Simulation summary

Calculations on Pd13Co2Ti5 in P4/m with r2SCAN yield a D_calc of 10.04 g/cc, a decomposition energy ΔEd (compound minus competing phases) of 36 meV/atom, an energy of cohesion of 4.87 eV per atom and a density of states at the Fermi energy of 0.35 per eV per atom.
With r²SCAN+rVV10, we obtain for AgRu2P3 in P2_1/m (nonmagnetic calculation) a D_calc of 7.54 g/cc, an energy of cohesion of 5.02 eV per atom and a density of states at the Fermi energy of 0.233 per eV per atom.
With r²SCAN+U+rVV10, we obtain for KV3Si6O17 in Cm a total magnetic moment per atom of 0.00 Bohr magnetons per atom.
Calculations on GeTcO4 in P2_1/c with r2SCAN yield a total magnetic moment per atom of 0.00 Bohr magnetons per atom.
Calculations on SrB4O7 (strontium tetraborate) in P2_12_12 with HSE06 yield a total magnetic moment per atom of 0.00 Bohr magnetons per atom.
Calculations on GaMn4WNbGe in R3m with r²SCAN+rVV10 yield a computed bandgap of 0.00 eV.
With r2SCAN, we obtain for a (210) slab of ZnNi2Fe in Fm-3m a specific surface energy of 2.12 J/m2.
Calculations on Zn3FeO4 in Pmn21 with r²SCAN+U yield a total magnetic moment per atom of 0.00 Bohr magnetons per atom.
Calculations on YCrNbO7 in P-1 with r²SCAN+rVV10 yield a volume per atom of 14.3 Å³ per atom.
With r2SCAN, we obtain for MnBeSi in Cmcm (no spin) a D_calc of 5.14 g/cc, an energy of cohesion of 3.97 eV per atom and a density of states at the Fermi energy of 0.302 per eV per atom.
Calculations on WSnHfSe6 in P2_1/m with r²SCAN+rVV10 yield a total magnetic moment per atom of 0.00 Bohr magnetons per atom.
Calculations on Co2PdS4 in R3m with PBEsol yield an incompressibility of 141 GPa.
Calculations on Zn2GeN2 in Pm with r2SCAN yield a total magnetic moment per atom of 0.00 Bohr magnetons per atom.
In experiments on BaTiO3 (P4mm), the volume is 12.86 Å³/atom (diffraction). With r²SCANh, we obtain for tetragonal perovskite barium metatitanate a volume per atom of 12.9 Å³ per atom.
With r2SCAN, we obtain for In3GdO6 in I2_12_12_1 a volume per atom of 13.8 Å³ per atom.
With r2SCAN, we obtain for In4ScN5 in Pmc2_1 a D_calc of 6.22 g/cc, a decomposition energy ΔEd (compound minus competing phases) of 57 meV/atom and an energy of cohesion of 4.22 eV per atom.
Calculations on AlSi2C2N in P6_3mc with diffusion Monte Carlo on cohesion (with LDA's fixed nodes, against r²SCAN) yield a diffusion Monte Carlo correction to the cohesive energy of 0.08 eV per atom.
With HSE06, we obtain for RuHfCa2O6 in Cc a computed bandgap of 1.50 eV.
Calculations on CoB2O4 (cobalt metaborate) in P1 with r²SCAN+U (remark: the magnetic order is undecided) yield a largest atom-resolved magnetic moment of 2.60 μB, a magnetization of 0.00 T and a magnetic energy difference ΔE = E_other − EFM (lowest-energy other order) of -1 meV per magnetic atom.
Calculations on Au2O3Se3S in P2_1/c with r²SCAN+rVV10 yield a total magnetic moment per atom of 0.00 Bohr magnetons per atom.
With a learned potential, on a structure that the potential relaxed and DFT didn't, we obtain for CuLi5Sb2O8 in P2 a volume after relaxation with a machine-learning interatomic potential instead of DFT of 9.72 Å³ per atom, a formation energy from a machine-learning potential on its own relaxed structure without DFT relaxation of -1.905 eV per atom and a machine-learned force field energy above the hull of competing phases (MLFF-optimised geometry, not optimised by DFT) of 48 meV/atom.
Calculations on Ga3FeO6 in P-6m2 with r²SCAN+rVV10 yield a shear modulus of 77 GPa and a Young's modulus of elasticity of 206 GPa.
Calculations on LiFe(SO4)F (lithium iron sulfate fluoride) in P-1 with r²SCAN+U yield a volume per atom of 11.2 Å³ per atom.
With r2SCAN, we obtain for Zn3W4 in C2/m a volume per atom of 15.4 Å³ per atom.
Calculations on VLu2O5 in I-4 with r²SCAN+U yield a D_calc of 8.25 g/cc and a decomposition energy ΔEd (compound minus competing phases) of 26 meV/atom.
Calculations on Zn7Mn2Mg3K3P9 in Cm with HSE06 yield a computed bandgap of 1.51 eV.
Calculations on a (001) slab of CuHfSi in Pnma with r2SCAN yield a specific surface energy of 2.07 J/m2.
Calculations on NiCo5Ge3 in Pnma with r2SCAN yield a formation enthalpy of -0.04 eV per atom.
With r²SCAN+U, we obtain for GaBiBa2O5 in Pbcm a formation enthalpy of -2.39 eV per atom.
With r2SCAN, we obtain for BaPoO3 in R3c a total magnetic moment per atom of 0.00 Bohr magnetons per atom.
With r2SCAN, we obtain for a (210) slab of RuZr4 in I4/m an E_vac − EF of 4.02 eV.
With r2SCAN, we obtain for GaPd2Mn2Ge in P-3m1 a formation enthalpy of -0.44 eV per atom.